First-principles data

r2SCAN predicts that LuGaF6 in P21/c has an electronic permittivity of 2.08, a lowest optical vibration at Γ of 45 cm⁻¹ and a highest vibration at Γ, with the longitudinal shift of 642 cm⁻¹.
r²SCAN+rVV10 gives Zn<sub>2</sub>NCl in Ima2, #46 a theoretical band gap of 2.29 eV. Experiment gives Zn2NCl (Pna21) a band gap of 3.21 eV.
DD-r²SCANH with spin-orbit coupling gives LaBiO<sub>2</sub>Se in I4mm, #107 an excess of the least direct gap over the band gap by DD-r2SCANH of 0.12 eV.
r²SCAN+rVV10 gives Nb<sub>2</sub>PI<sub>2</sub> in P-3m1, #164 an energy of formation of -0.68 eV per atom.
PBEsol predicts that Pd<sub>3</sub>Bi<sub>2</sub>Te<sub>2</sub> in P-3m1, #164 has a phonon-limited resistivity at 300 K along the best direction of 15.55 μΩ cm, a ratio of the highest to the lowest resistivity by direction of 1.81, a phonon-limited resistivity at 77 K by Ziman's formula of 3.86 μΩ cm, a rise of the phonon-limited resistivity with temperature at 300 K of 0.34 % per K, a Drude lifetime of the electrons at 300 K of 9.2 fs and a plasma energy in PBEsol of 5.39 eV.
r2SCAN gives Na<sub>3</sub>LaOBr<sub>4</sub> in P4/nmm, #129 a volume of 25.1 Å³ per atom.
PBEsol predicts that NiAlSi in F-43m, #216 has a resistivity at 300 K of a square wire 8 nm wide of 14.8 μΩ cm and a product of density and phonon-limited resistivity at 300 K of 30.0 μΩ cm g/cm³.
r²SCAN+U gives ilmenite CoTiO<sub>3</sub> a volume of 10.3 Å³ per atom. Experimentally, it has a volume of 10.27 Å³/atom (diffraction).
HSE06 gives AgReO<sub>4</sub> in P3<sub>1</sub>21, #152 a theoretical band gap of 3.83 eV.
r2SCAN predicts that La<sub>2</sub>ReO<sub>5</sub> in I4/m, #87 has a density of 7.49 g/cm³, an energy above competing phases of -48 meV/atom and a cohesive energy of 6.77 eV/atom.
Boltzmann equation in PET-OMat, on a structure that the potential relaxed and DFT didn't gives Ce<sub>2</sub>N<sub>2</sub>S in P6<sub>3</sub>/mmc, #194 (temperature: 300) a share of the lattice thermal conductivity that is tunnelling between modes at 300 K by the Boltzmann equation in a learned potential of 1 %, a share of the heat-carrying phonons' scattering that is by four-phonon collisions at 300 K by the Boltzmann equation in a learned potential of 4 % and a free path beyond which half of the heat is carried at 300 K by the Boltzmann equation in a learned potential of 32.5 nm.
r²SCAN+rVV10 gives InSeBr in P3m1 a density of 4.78 g/cm³, an energy above competing phases of 58 meV/atom and a cohesive energy of 3.07 eV/atom. In the lab, InSeBr (CdCl2 type, R-3m) shows a density of 5.11 g/cm³ (experimental density, not X-ray).